[GFN1-xTB (tight binding)] 2H-SiC [P63mc], +0.5% uniaxial strain along [11-20]: calculated energy gap = 2.69 eV; vs experiment: unstrained SiC (2H, P63mc): band gap 3.2 eV
[HSE06+D3] SiSSe [C2/m], -4.5% biaxial strain in the (001) plane, other dimensions held: calculated energy gap = 3.25 eV
[HLE17] ordered In0.625Al0.375As [R3m], on the lattice of In5Al3P8: calculated energy gap = 0.97 eV
[DFT-HSE06] RbNaZn2As2 [P-3m1], on the lattice of RbNaZn2P2: calculated energy gap = 1.29 eV
[HISS] zircon ScVO4, at 2 GPa: calculated energy gap = 5.07 eV; vs experiment: ScVO4 (I41/amd) at ambient pressure: optical gap 3.49 eV (77 K, lowest band of the luminescence excitation spectrum)
[HSE06+D3(BJ)] BiIn3Se6 [Pm], on the lattice of BiSb3Se6: calculated energy gap = 1.03 eV
[DFT-r2SCAN] ScTaAu8 [P4/m]: calculated energy gap = 0.00 eV
[HSE03] LaMn2Ge2N [Cmmm], -1% biaxial strain in the (001) plane: calculated energy gap = 0.00 eV